Simulation summary

| Compound | Symmetry | System | Method | Remark | Result | expt. |
|---|---|---|---|---|---|---|
| Au1 In1 Sc2 | P4/mmm, No. 123 | 1 GPa | revTPSS | - | DOS near EF (about ±0.2 eV) 0.779 states/eV per atom | - |
| Al2 Si1 Ti1 | I4/mmm, No. 139 | using the ZrAl2Si cell parameters | hybrid DFT (HSE06) | - | DOS near EF (about ±0.2 eV) 0.377 states/eV per atom; average Fermi velocity 4.558 10⁵ m/s | - |
| CdI2-type HfS2 | - | 2 GPa | rVV10 | without LO-TO splitting | highest Γ-point phonon frequency 334 cm^-1 | HfS2 (P-3m1) at ambient pressure: highest zone-centre phonon = 338 cm⁻¹ (Raman at room temperature) |
| Zr4Ga3Si5 | Cm | - | WC | doubtful: it includes the strain energy of another functional's geometry | E_f -0.7 eV per atom | - |
| SnSiO4 | Cmmm | at 15 GPa | hybrid DFT (HSE06) | - | calculated band-gap energy 4.9 eV | - |
| Ba2PdCu | R3m | - | hybrid DFT (HSE06) | - | average volume per atom 38 Å3/atom | - |
| Ga1 In2 Sb3 | P3m1, No. 156 | - | DFT (LDA) | - | average volume per atom 32 Å3/atom | - |
| SrAuCuGe2 | I-4m2 | +2.25% biaxial strain in the (001) plane | hybrid DFT (HSE06) | - | lowest zone-centre optic mode frequency (negative when imaginary) 31.94 cm^-1 | - |
| Hf1 La1 Nb1 O6 | P-31c, No. 163 | +1% (0001) biaxial strain | DFT (r2SCAN) | without LO-TO splitting | highest Γ-point phonon frequency 712 cm^-1 | - |
| Ag1 Cu2 Fr1 Se2 | C2/m, No. 12 | -2% (010) biaxial strain | DFT (r2SCAN) | - | calculated lowest direct bandgap 1.911 eV | - |
| ZrIn2Ga | P4/mmm | - | DFT-PBEsol | - | DOS near EF (about ±0.2 eV) 0.393 states/eV per atom; average Fermi velocity 6.529 10⁵ m/s; shear modulus (VRH average) 43.69 GPa; VRH-averaged elastic modulus E 113.0 GPa; single-crystal elastic constant C11 148.3 GPa; single-crystal elastic constant C12 65.33 GPa | - |
| RuNiMgGa | F-43m | on the lattice of RuNiZnGa | DFT-PBEsol | - | lowest zone-centre optic mode frequency (negative when imaginary) 208.4 cm^-1 | - |
| As2 Cs2 S1 Se4 Te1 | P1, No. 1 | - | DFT (r2SCAN) | - | shear modulus (VRH average) 3.36 GPa; VRH-averaged elastic modulus E 9.13 GPa; Poisson's ratio from the Hill-averaged bulk and shear moduli 0.360; longitudinal sound velocity vl (polycrystalline) 1.942 km s⁻¹; polycrystalline shear wave velocity 0.909 km s⁻¹ | - |
| orthorhombic ZnGeN2 | - | under uniaxial strain of -2% in the [100] direction | DFT-PBEsol | - | strain energy 3.727 meV per atom; tension-positive uniaxial stress -5.229 GPa | - |
| Al1 Ca1 Mg1 Zn2 | I-4m2, No. 119 | - | MS1 | - | calculated band-gap energy 0.0 eV | - |
| Cd1 Pb5 Se3 Te3 | P3m1, No. 156 | - | PET-MAD-S 1.6 (machine-learned potential) | - | shear modulus (VRH average) 16.45 GPa; VRH-averaged elastic modulus E 43.95 GPa; single-crystal elastic constant C11 59.55 GPa; single-crystal elastic constant C12 36.92 GPa; single-crystal elastic constant C13 36.07 GPa; single-crystal elastic constant C33 64.72 GPa | - |